Calculated properties

rhombohedral ordered In0.5Al0.5As0.5Sb0.5 [R3m, No. 160] by WC -> formation enthalpy -0.20 eV per atom
cubic titanium arsenide [Fm-3m, No. 225], biaxial ε∥ = -3%, (001) plane by r2SCAN meta-GGA -> volume per atom 16.4 Å³ per atom
tetragonal nickel oxide [P42/mmc, No. 131], +2% uniaxial strain parallel to [100] by DFT (PBE) -> energy difference ΔE with respect to the unstrained lattice 2.636 meV per atom, stress along the uniaxial loading direction (positive for tension) 4.157 GPa
tetragonal AgNaO [I4/mmm, No. 139], -2% uniaxial strain parallel to [001] by DFT (PBE) -> unit-cell edge length a 9.593 Å, unit-cell edge length c 4.599 Å, volumetric mass density 4.609 g/cm3, ⟨dNN⟩ 2.163 Å, shortest bond length from Na to its first coordination sphere 2.321 Å, first-shell Na bond distance (max.) 2.406 Å [lab value: unstrained AgNaO (I4/mmm): a = 9.52, c = 4.617 Å]
cubic cuprous oxide [Pn-3m, No. 224], -1.5% uniaxial strain parallel to [111] by GW (G₀W₀@PBE) -> calculated energy band gap 1.24 eV [lab value: unstrained Cu2O (cuprite, Pn-3m): band gap 2.0 eV]
CuZn2GaS4 [I-42m] by DFT (PBEsol) (remark: doubtful) -> low-frequency dielectric constant 9.9
NiAs-type molybdenum mononitride [P63/mmc, No. 194] by DFT-LDA (remark: doubtful) -> isotropic aggregate VP 7.814 km/s
InGa3N4 [P3m1] by DFT (PBEsol) -> mh* (harmonic average over directions) 0.383 m_e
tetragonal SnSi2CO8 [P-4m2, No. 115] by DFT-LDA -> volume per atom 16.8 Å³ per atom
trigonal ordered Ga0.375Al0.625N [P3m1, No. 156], P3m1 ordered phase, 25% dissimilar pairs by r2SCAN meta-GGA -> calculated direct gap Eg,dir 3.399 eV
orthorhombic tridymite (silica) [C2221, No. 20], +1.5% uniaxial strain parallel to [010] by DFT (PBEsol) -> unit-cell edge length a 4.998 Å, unit-cell edge length b 8.973 Å, volumetric mass density 2.146 g/cm3, ⟨dNN⟩ 1.614 Å, shortest bond length from Si to its first coordination sphere 1.609 Å, first-shell Si bond distance (max.) 1.620 Å [lab value: SiO2 (C2221): a = 5.034, b = 8.755, c = 8.212 Å (diffraction, on the paper's own axes); unstrained SiO2 (α-tridymite, C2221): density 2.26 g/cm³ (natural mineral)]
monoclinic ordered Hf0.5Zr0.5O2 [P21/c, No. 14] by DFT (PBE) (remark: doubtful: it includes the strain energy of another functional's geometry) -> formation enthalpy -3.49 eV per atom
trigonal SnVS2Se2 [P-3m1, No. 164], fixed VPtS2Se2 cell by PBE+D3(BJ) -> net magnetic moment μ 0.20 μB per atom
rhombohedral SnPbBi2O6 [R-3, No. 148] by DFT (PBEsol) -> volumetric mass density 8.589 g/cm3, ⟨dNN⟩ 2.174 Å, unit-cell edge length a 6.242 Å, unit-cell edge length c 14.44 Å, ⟨d⟩ from the Bi site to its 6 NNs 2.392 Å
rhombohedral Hf5CP4 [R-3m, No. 166] by DFT (PBE) (remark: doubtful: it includes the strain energy of another functional's geometry) -> formation enthalpy -1.15 eV per atom
tetragonal In3P2Sb [I-4m2, No. 119] by DFT (PBEsol) -> volume per atom 28.3 Å³ per atom